DFT results

formula  symmetry  method  remark  result  experiment
trigonal Bi$_{2}$SrO$_{6}$  P$\bar{3}$1m  HSE06  -  calculated min. direct gap 2.90 eV; calculated band gap in the presence of spin-orbit coupling 2.79 eV  optical gap = 2.0 eV (diffuse reflectance)
pyrochlore Sn$_{2}$Nd$_{2}$O$_{7}$  -  r2SCAN  4f levels left out  calculated min. direct gap 3.55 eV  band gap = 3.5 eV (pyrochlore)
BaSrCeZrO6  P-1  HSE06  -  calculated min. direct gap 4.29 eV; calculated band gap in the presence of spin-orbit coupling 4.17 eV  -
KLiTe  P4/nmm  HSE06  -  calculated min. direct gap 3.28 eV; calculated band gap in the presence of spin-orbit coupling 3.01 eV  -
sphalerite-type CdSe  -  HSE06  -  calculated min. direct gap 1.52 eV; calculated band gap in the presence of spin-orbit coupling 1.39 eV  band gap = 1.7 eV (sphalerite, 300 K, direct)
tetragonal Ga$_{2}$GeSe  I$\bar{4}$2d  HSE06  -  calculated min. direct gap 1.10 eV; ρ 5.03 g cm⁻³; ΔE vs. competing phases -1 meV/atom  -
BaDy2O4  Pnma  HSE06  4f levels left out  calculated min. direct gap 4.75 eV  -
Li2CaGeO4  I-42m  HSE06  -  calculated min. direct gap 6.23 eV; ρ 3.63 g cm⁻³; ΔE vs. competing phases -4 meV/atom  -
orthorhombic PbBaO$_{3}$  Imma  HSE06  -  calculated min. direct gap 0.50 eV; calculated band gap in the presence of spin-orbit coupling 0.48 eV  -
γ-Sr$_{2}$GeSe$_{4}$  -  HSE06  -  calculated min. direct gap 2.75 eV; calculated band gap in the presence of spin-orbit coupling 2.64 eV  band gap = 2.0 eV (optical)
monoclinic ZnLiKO$_{2}$  C2/m  HSE06  -  calculated min. direct gap 3.90 eV; ρ 3.70 g cm⁻³; ΔE vs. competing phases -23 meV/atom  -
orthorhombic AlIn$_{3}$N$_{4}$  Pmn2$_{1}$  r2SCAN  -  calculated min. direct gap 0.97 eV  -
triclinic SnPO$_{5}$H  P$\bar{1}$  r2SCANh  -  calculated min. direct gap 5.16 eV; calculated band gap in the presence of spin-orbit coupling 5.16 eV; ρ 4.16 g cm⁻³; ΔE vs. competing phases 10 meV/atom  -
triclinic ZrBiO$_{4}$  P$\bar{1}$  r2SCAN  -  calculated min. direct gap 1.47 eV  -
PbAlIO6  P312  HSE06  -  calculated min. direct gap 3.49 eV; calculated band gap in the presence of spin-orbit coupling 3.19 eV  -
orthorhombic Zn$_{3}$Sr$_{2}$O$_{5}$  Immm  HSE06  -  calculated min. direct gap 2.61 eV  -